Simulation summary

| formula | symmetry | case | theory | result | expt. |
|---|---|---|---|---|---|
| YZnAsO | P6$_{3}$mc | - | HSE | computed smallest direct band-gap energy E$_{g}$,dir 1.96 eV; computed E$_{g}$^SOC 1.86 eV | YZnAsO (P4/nmm): band gap = 1.9 eV (optical) |
| GeSi11As | Cm | no spin | HSE | computed smallest direct band-gap energy E$_{g}$,dir 0.82 eV; crystal density 2.82 g/cc | - |
| Mg$_{3}$Co$_{2}$Sc$_{2}$O$_{8}$ | C2/m | - | HSE | computed smallest direct band-gap energy E$_{g}$,dir 4.38 eV; crystal density 4.34 g/cc; signed distance to the hull of all other phases (positive above) 114 meV/atom | - |
| LaSc(BO$_{3}$)$_{2}$ | P$\bar{1}$ | - | HSE | computed smallest direct band-gap energy E$_{g}$,dir 6.74 eV | - |
| Ag$_{2}$GaO$_{3}$ | P6$_{3}$/mcm | - | r²SCAN | computed smallest direct band-gap energy E$_{g}$,dir 0.64 eV | - |
| kesterite Ag2ZnGeS4 | I-4 | - | r²SCAN | computed smallest direct band-gap energy E$_{g}$,dir 1.45 eV | Ag2ZnGeS4 (tetragonal, I-42m): band gap = 2.5 eV |
| Be$_{3}$Hf$_{2}$O$_{7}$ | P$\bar{4}$2$_{1}$m | - | HSE | computed smallest direct band-gap energy E$_{g}$,dir 5.60 eV | - |
| Rb$_{2}$O | R$\bar{3}$m | - | HSE06+D3 | computed smallest direct band-gap energy E$_{g}$,dir 1.97 eV; computed E$_{g}$^SOC 1.50 eV; crystal density 3.48 g/cc; signed distance to the hull of all other phases (positive above) 101 meV/atom | Rb2O (Fm-3m): density = 4 g/cm³ |
| ordered Mg$_{0.8}$Hg$_{0.2}$S | I$\bar{4}$ | - | HSE | computed smallest direct band-gap energy E$_{g}$,dir 3.42 eV | - |
| CuGeAsS | R3m | - | HSE | computed smallest direct band-gap energy E$_{g}$,dir 0.39 eV; computed E$_{g}$^SOC 0.39 eV | - |
| HgBeTe2 | I-42d | - | HSE | computed smallest direct band-gap energy E$_{g}$,dir 1.91 eV; computed E$_{g}$^SOC 1.60 eV | - |
| ZnIn2GeN4 | I-4 | - | HSE | computed smallest direct band-gap energy E$_{g}$,dir 1.47 eV; computed E$_{g}$^SOC 1.47 eV | - |